Calculated properties

| Formula | Space group | Theory | Result | experimental value |
|---|---|---|---|---|
| scheelite-type RuRbO4 | - | r2SCAN+rVV10 | max. atomic moment 0.37 Bohr magnetons; Js 0.00 T | - |
| AuCrSe2 | R3m | r2SCAN+rVV10 | volume 20.6 Å³ per atom | - |
| TaCl4 | Immm | PBE | volume 31.6 Å³ per atom | TaCl4 (C2/m): volume 24.57 Å³/atom (diffraction) |
| NiSrF4 | Cmc21 | r2SCAN | ρ 4.61 g/cm^3; E_hull (compound itself excluded from the hull) 12 meV atom⁻¹; cohesive energy (E_coh) 4.90 eV per atom | - |